Computed values

| Crystal | Symmetry | System | Functional | Remark | Magnetic moment [μB/atom] | measured |
|---|---|---|---|---|---|---|
| monoclinic Cu<sub>2</sub>NiO<sub>2</sub> | C2/c | spins 90° spiral | DFT (PBEsol) | - | 0.00 | - |
| orthorhombic MnO<sub>8</sub>Sn<sub>2</sub>Ta | Immm | - | r2SCAN-L | - | 0.33 | - |
| intermetallic Ta₂CrFe | #131 | - | WC | - | 0.10 | - |
| trigonal Ir<sub>2</sub>O<sub>6</sub>Sr | P-31m | +1.5% uniaxial strain along [0001] | r2SCAN meta-GGA | - | 0.24 | - |
| monoclinic Co<sub>2</sub>Pt<sub>3</sub> | C2/m | on the lattice of Co2Ni3 | AM05 | - | 0.55 | - |
| rhombohedral Fe<sub>4</sub>Ga<sub>3</sub>Zn | R-3m | - | r2SCAN meta-GGA | - | 1.25 | - |
| tetragonal FeGaMn<sub>2</sub> | P4/mmm | - | DFT (PBEsol) | - | 1.40 | FeGaMn2 (tetragonal Heusler (D0_22-type), I4/mmm): saturation moment per atom 0.1775 μB (5 K, magnetometry) |
| rhombohedral Al<sub>4</sub>CuMnSe<sub>8</sub> | R3m | - | r2SCAN+rVV10 | - | 0.29 | - |
| C14H12CoN2O10 | P-1 | - | HSE06 hybrid DFT | - | 0.08 | - |
| CrBrI2 | Ama2 | - | rVV10 | not the ground state | 0.75 | - |
| Fe7Pt | I4/mmm | - | WC | - | 2.39 | - |
| tetragonal FeNi<sub>3</sub>Pt<sub>4</sub> | P4/mmm | - | HISS | - | 1.09 | - |